When ordered GaP0.6As0.4 in Cm, no. 8 (at 2 GPa) is calculated with DFT-PBEsol, the volume is 20.6 Å³ per atom.
When Ca2As in I4/mmm, no. 139 is calculated with SCAN+rVV10, the volume is 27.1 Å³ per atom.
When CaRu2Ge2 in I4/mmm, no. 139 is calculated with DFT (LDA), the volume is 17.2 Å³ per atom.
When LiAgIn2S4 in I-4 is calculated with PET-OMat-S (machine-learned potential), the volume is 24.3 Å³ per atom.
We ran DFT-HSE06 on ordered Mg0.5Zn0.5Zr3O in Fm-3m, no. 225 and found that its volume is 17.6 Å³ per atom.
When NaLiAg2HfS4 in P-42m, no. 111 is calculated with vdW-DF3-opt1, the volume is 24.0 Å³ per atom.
When La3Ni2Au2 in C2/m is calculated with DFT-r2SCAN, the volume is 24.0 Å³ per atom.
When Zr2AlSi2 in Immm is calculated with DFT-HSE06, the volume is 17.1 Å³ per atom.
We ran MACE-MPA-0 (machine-learned potential) on Rh3CuAl2 in P4/mmm, no. 123 and found that its volume is 13.4 Å³ per atom.
When Zn2ZrO4 in Pbam, no. 55 is calculated with rigid-ion Morse (force field), the volume is 11.7 Å³ per atom.
When MgAg2SiSe4 in I-42m is calculated with BEEF-vdW, the volume is 26.4 Å³ per atom.
We ran DFT-r2SCAN on ZrNb2Si2 in P4/mbm, no. 127 and found that its volume is 16.7 Å³ per atom.
When Nb3Ru in Fm-3m, no. 225 (at 10 GPa) is calculated with OFR2, the volume is 15.7 Å³ per atom.
When InAlSb2 in C222 is calculated with MACE-MPA-0 (machine-learned potential), the volume is 26.1 Å³ per atom.
When ordered GaP0.2As0.4Sb0.4 in Imm2, no. 44 is calculated with r2SCANh, the volume is 24.3 Å³ per atom.
We ran DFT-HSE06 on VIr in Pm-3m, no. 221 and found that its volume is 14.1 Å³ per atom. Experiment gives VIr (P4/mmm) a volume of 13.79 Å³/atom (diffraction).
We ran DFT-PBEsol on Sc4Y3N7 in R3m, no. 160 and found that its volume is 12.5 Å³ per atom.
When SrBi2O4 in C2/m, no. 12 is calculated with HSE06+D3(BJ), the volume is 17.2 Å³ per atom.
We ran vdW-DF-cx on Ba2Cu2STeSe in Cm, no. 8 and found that its volume is 25.2 Å³ per atom.
When TiSi in P4/mmm is calculated with optB88-vdW, the volume is 14.6 Å³ per atom.
We ran DFT-PBEsol on SrCu2O2 in I41/amd, no. 141 (+0.5% (001) biaxial strain) and found that its volume is 14.5 Å³ per atom.
We ran AM05 on ordered Ge0.3Si0.7 in R3m, no. 160 (+0.75% (0001) biaxial strain) and found that its volume is 21.2 Å³ per atom.
We ran DFT-r2SCAN on MgTaF6 in Fm-3m, no. 225 and found that its volume is 15.4 Å³ per atom.
We ran DFT-HSE06 on MgZnIn in P-62m, no. 189 and found that its volume is 20.5 Å³ per atom.
When Cu2ZnSiS2Se2 in Fmm2, no. 42 is calculated with rev-vdW-DF2, the volume is 19.7 Å³ per atom.
When V3Ni2 in I4/mmm, no. 139 (uniaxial [001] strain of +1%) is calculated with DFT-PBEsol, the volume is 11.8 Å³ per atom.
We ran r2SCAN+D3(BJ) on 1T-VSe2 (-1.6% (0001) biaxial strain) and found that its volume is 19.9 Å³ per atom.
We ran DFT-r2SCAN on Ta4Cr in R-3m, no. 166 and found that its volume is 16.7 Å³ per atom.
We ran DFT-PBEsol on ScRh3 in Pm-3m and found that its volume is 14.5 Å³ per atom. Experiment gives it a volume of 14.83 Å³/atom (diffraction).
When wurtzite AlN is calculated with DFT (LDA), the volume is 10.2 Å³ per atom. As measured, it has a volume of 10.43 Å³/atom (diffraction).
We ran DFT-r2SCAN on V4C3 in Cmmm, no. 65 and found that its volume is 9.9 Å³ per atom.
When VIrRh in P63/mmc, no. 194 is calculated with mBEEF, the volume is 13.4 Å³ per atom.